- orthorhombic Os$_2$Si$_3$ (Pbcn, orthorhombic): r²SCAN computed min. direct gap 1.004 eV [measured: band gap 2.3 eV (Ru2Si3 type, orthorhombic, 300 K, direct)]
- tetragonal HfSiO$_4$ (I$\bar{4}$m2, tetragonal): GW (G0W0 from PBE) computed min. direct gap 6.096 eV
- trigonal ordered Sn$_{0.5}$Si$_{0.5}$P (P3m1, trigonal): HSE06 computed min. direct gap 1.917 eV
- B4SbP3 (P-43m): PBEsol computed min. direct gap 0.805 eV
- trigonal Al$_2$GaN$_3$ (P3m1, trigonal), P3m1 order with 33% unlike pairs: HSE06@PBE computed min. direct gap 4.482 eV [measured: Al2GaN3 (alloy, P63mc): band gap 4.87 eV (film, optical transmittance and reflectance)]
- trigonal AlGa$_2$P$_2$As (P3m1, trigonal), +2% uniaxial strain along [1-100]: PBE computed min. direct gap 1.069 eV
- orthorhombic ordered Hf$_{0.25}$Zr$_{0.75}$O$_2$ (Amm2, orthorhombic), at 10 GPa: WC computed min. direct gap 4.137 eV
- trigonal ordered Mg$_{0.25}$Cd$_{0.375}$Zn$_{0.375}$O (P3m1, trigonal), +2.4% biaxial strain in the (11-20) plane: HSE06@PBE computed min. direct gap 1.605 eV
- cubic ZnS, -2.4% uniaxial strain along [110]: HSE06@PBE computed min. direct gap 3.073 eV [measured: unstrained ZnS (sphalerite, F-43m): band gap 3.6 eV (at Γ)]
- trigonal ordered CdSe$_{0.5}$Te$_{0.5}$ (P3m1, trigonal): PBE computed min. direct gap 0.197 eV
- monoclinic Ge$_2$SiN$_4$ (P2$_1$/m, monoclinic), +1.5% biaxial strain in the (001) plane, other dimensions held: PBEsol computed min. direct gap 2.653 eV
- GaAlAs2 (P-4m2), on the lattice of GaAlP2: GW (G0W0 from PBE) computed min. direct gap 1.823 eV
- orthorhombic ordered Sn$_{0.5}$Ge$_{0.5}$O$_2$ (Cmmm, orthorhombic), +0.5% biaxial strain in the (001) plane: GW (G0W0 from PBE) computed min. direct gap 2.570 eV
- monoclinic ordered Mg$_{0.25}$Cd$_{0.25}$Zn$_{0.5}$O (Pm, monoclinic): LDA computed min. direct gap 0.712 eV
- orthorhombic ordered Ga$_{0.125}$Al$_{0.875}$N (Pmm2, orthorhombic): TPSS computed min. direct gap 3.222 eV
- ZnGeN2 (R3m), -1.6% biaxial strain in the (0001) plane: PBEsol0 computed min. direct gap 1.327 eV [measured: unstrained ZnGeN2 (Pna21): band gap 3.2 eV]